Simulation summary

BeZnS2 (P-4m2), uniaxial strain ∥ [001]: -3.6% / GGA-PBEsol / direction-averaged hole mass mh (harmonic mean) 0.429 mₑ / shear modulus (VRH average) 46.11 GPa / polycrystalline Young's modulus (Hill) 118.5 GPa / C11 158.6 GPa / C12 42.49 GPa
NaTlSe2 (R-3m) / GGA-PBEsol (remark: without LO-TO splitting) / highest-frequency Γ mode without LO–TO splitting 162 cm-1
ilmenite-type ZnTiO3 (R-3) / optB88-vdW / atomic volume 11 Å³/atom
PtCu2Al (Fm-3m), in the unit cell of ZrCu2Al / MACE-MPA-0 (machine-learned potential) / C11 60.91 GPa / C12 93.18 GPa / C44 49.08 GPa
HfNi2Ga (Fm-3m), in the unit cell of TaNi2Ga / GGA-PBEsol / net spin moment 0.0 Bohr magnetons per atom
AgAl (P-3m1) / GGA-PBEsol / unit-cell parameter a 2.920 angstrom / unit cell dimension c 8.844 angstrom / density 6.859 g cm⁻³ / average nearest-neighbor distance 2.727 angstrom
SrMg2N2 (P-3m1) / PET-MAD-S 1.6 (machine-learned potential) / orientation-averaged phonon thermal conductivity at 300 K 10.09 W m⁻¹ K⁻¹ / lattice thermal conductivity perpendicular to the c axis at 300 K 11.05 W m⁻¹ K⁻¹ / c-axis κ_lat at 300 K 8.172 W m⁻¹ K⁻¹ / mean κ_lat of the monoisotopic crystal at T = 300 K 10.24 W m⁻¹ K⁻¹
LiZnGe (P6_3mc) / GGA-PBEsol / bulk resistivity at room temperature 23 μΩ·cm
BaMg2BiAs (C2/m) / optB88-vdW / formation enthalpy -0.8 eV atom⁻¹
Zr2RuC (P63/mmc) / PET-MAD-S 1.6 (machine-learned potential) / B0 175 GPa
Li2RhAl (F-43m) / GGA-PBEsol / C44 60.93 GPa / polycrystalline Poisson's ratio ν (Hill average) 0.302 / longitudinal sound speed in the polycrystalline material 5.575 km s⁻¹ / polycrystalline shear wave velocity 2.969 km s⁻¹ / ΘD (elastic) 419.3 K
TiWRuC (P6_3mc) / PET-OMat-S (machine-learned potential) (remark: without LO-TO splitting) / highest-frequency Γ mode without LO–TO splitting 668 cm-1
Cd3SnSe4 (P4/mmm) / PET-OMAD-S (machine-learned potential) / atomic volume 23 Å³/atom
CuBaAs (P-6m2) / GGA-PBEsol / formation enthalpy -0.8 eV atom⁻¹
Ta3HfC4 (P4/mmm) / r²SCAN / atomic volume 11 Å³/atom
BaZn (Pm-3m) / BLYP / atomic volume 34 Å³/atom
antifluorite Li2S (Fm-3m) / GGA-PBE / shear modulus (VRH average) 33.07 GPa / polycrystalline Young's modulus (Hill) 78.04 GPa / C11 84.17 GPa / C12 18.87 GPa / C44 33.35 GPa
MgCdSe2 (P3m1) / PBEsol+D3(BJ) / calculated minimum direct band gap 1.542 eV
zinc-blende CdTe / GGA-PBE / direction-averaged hole mass mh (harmonic mean) 0.154 mₑ [lab value: hole mass = 0.66 m_e (zincblende, 77 K)]
hcp Mg (P6_3/mmc), under biaxial strain of +0.5% in the (0001) plane / r²SCAN (remark: doubtful) / mean Fermi velocity ⟨vF⟩ 9.240 10⁵ m/s
TaVWC2 (R3m) / GGA-PBEsol / bulk resistivity at room temperature 33 μΩ·cm
marcasite-type RuAs2 (Pnnm) / rSCAN / calculated minimum direct band gap 0.934 eV
Cr (Im-3m) / GGA-PBEsol (remark: doubtful) / B0 284 GPa [lab value: bulk modulus = 160 GPa (bcc)]
cubic KTaO3, under biaxial strain of -1% in the (001) plane / GGA-PBE / calculated minimum direct band gap 2.884 eV [lab value: unstrained KTaO3 (Pm-3m): smallest direct gap = 4.15 eV (295 K, spectroscopic ellipsometry)]